Hf2SnSiO8 (I-4m2) by PBE0@PBE => calculated widest gap near the Fermi level 6.105 eV, calculated gap between filled and empty levels 6.105 eV
chalcopyrite GaCuS₂, mercury at the gallium position, site fraction 1/8 by GGA-PBEsol => calculated widest gap near the Fermi level 0.663 eV, calculated gap between filled and empty levels 0.000 eV; vs lab value: undoped GaCuS2 (I-42d): band gap = 2.4 eV
trigonal ordered Cd₀.₂₅Zn₀.₇₅O (P3m1, no. 156), neutral missing zinc atom (site 1 of 3), 32-atom simulation cell by HSE06+D3(BJ) => calculated widest gap near the Fermi level 0.767 eV, calculated gap between filled and empty levels 0.371 eV, net spin moment of the cell 2 μB, largest spin moment on one atom 0.533 μB; vs lab value: Cd0.25Zn0.75O (alloy, P63mc): band gap = 2.46 eV (film, near-band-edge luminescence)
stishovite (SiO2) (P42/mnm) by HSE06@PBE => calculated widest gap near the Fermi level 7.160 eV, calculated gap between filled and empty levels 7.160 eV; vs lab value: optical gap = 8.75 eV (single crystal, 290 K, optical absorption threshold)
HfZr3O8 (P-42m) by HSEsol => calculated widest gap near the Fermi level 5.744 eV, calculated gap between filled and empty levels 5.744 eV
monoclinic ZnSiO₃ (C2/m, no. 12), neutral zinc on the silicon site, 30-atom simulation cell by r²SCAN+rVV10 => calculated widest gap near the Fermi level 3.330 eV, calculated gap between filled and empty levels 0.000 eV
trigonal PtPdCs₄C₄ (P3̄m1, no. 164) by HSE => calculated widest gap near the Fermi level 2.276 eV, calculated gap between filled and empty levels 2.276 eV
hexagonal MgS (P6₃mc, no. 186), mercury at the magnesium position (site 4 of 4), site fraction 1/24 by B3LYP => calculated widest gap near the Fermi level 4.229 eV, calculated gap between filled and empty levels 4.229 eV
zinc-blende GaAs by HSE => calculated widest gap near the Fermi level 1.083 eV, calculated gap between filled and empty levels 1.083 eV; vs lab value: band gap = 1.42 eV (300 K, bulk)
hexagonal ordered W₀.₅Mo₀.₅Se₂ (P6̄m2, no. 187), neutral missing selenium atom (next to 3 W), 24-atom simulation cell by rVV10 => calculated widest gap near the Fermi level 0.568 eV, calculated gap between filled and empty levels 0.568 eV; vs lab value: W0.5Mo0.5Se2 (monolayer, P63/mmc): optical gap = 1.57 eV (monolayer, 300 K, photoluminescence)
rhombohedral ScGaO₃ (R32, no. 155) by GGA-PBEsol => calculated widest gap near the Fermi level 3.839 eV, calculated gap between filled and empty levels 3.839 eV
trigonal Ge₃N₄ (P31c, no. 159) by PBE0@PBE => calculated widest gap near the Fermi level 4.124 eV, calculated gap between filled and empty levels 4.124 eV